SnSi2O6 (space group C222), +3% biaxial strain in the (001) plane by PBEsol => unit cell dimension a 5.397 Å, b-axis length 9.829 Å, unit cell dimension c 5.637 Å, crystal density 3.008 g/cm^3, ⟨d_NN⟩ 1.667 Å, distance from oxygen to the closest atom in its first coordination shell 1.634 Å
Na11Ag3Fe2O9 (space group P3) by PBE+U => unit cell dimension a 6.633 Å, unit cell dimension c 11.44 Å
orthorhombic InGa2AlSb4 (space group Pmm2), -1.5% uniaxial strain along [100] by r²SCAN => unit cell dimension a 4.350 Å, b-axis length 4.422 Å, unit cell dimension c 12.59 Å, crystal density 5.270 g/cm^3, ⟨d_NN⟩ 2.679 Å, distance from indium to the closest atom in its first coordination shell 2.795 Å
HfZr3Se8 (space group P-4m2), at 0.5 GPa by LDA => unit cell dimension a 4.541 Å, unit cell dimension c 13.10 Å, crystal density 6.663 g/cm^3, ⟨d_NN⟩ 2.645 Å, distance from hafnium to the closest atom in its first coordination shell 2.637 Å, longest Hf bond length in the first coordination shell 2.967 Å
Mg3ZnSi2O8 (space group R-3m) by PBE => unit cell dimension a 5.803 Å, unit cell dimension c 14.04 Å, crystal density 3.924 g/cm^3, ⟨d_NN⟩ 1.797 Å, distance from silicon to the closest atom in its first coordination shell 1.678 Å, longest Si bond length in the first coordination shell 1.680 Å
monoclinic Sn2GeSi3N8 (space group Pm), -2.4% uniaxial strain along [001] by r²SCAN => unit cell dimension a 7.909 Å, b-axis length 3.101 Å, unit cell dimension c 7.766 Å, crystal density 4.908 g/cm^3, ⟨d_NN⟩ 1.805 Å, distance from nitrogen to the closest atom in its first coordination shell 1.725 Å
permingeatite (Cu3SbSe4), +3% biaxial strain in the (001) plane by PBEsol => unit cell dimension a 5.801 Å, unit cell dimension c 10.73 Å, crystal density 5.780 g/cm^3, ⟨d_NN⟩ 2.424 Å, distance from selenium to the closest atom in its first coordination shell 2.393 Å, longest Se bond length in the first coordination shell 2.642 Å [experiment: unstrained Cu3SbSe4 (I-42m): a = 5.654 Å; unstrained Cu3SbSe4 (stannite type, I-42m): density 5.77 g/cm³ (298 K)]
Sn2SiGeO8 (space group Cmmm) by PBEsol => unit cell dimension a 6.361 Å, b-axis length 6.488 Å, unit cell dimension c 6.013 Å, crystal density 6.238 g/cm^3, ⟨d_NN⟩ 1.864 Å, distance from silicon to the closest atom in its first coordination shell 1.788 Å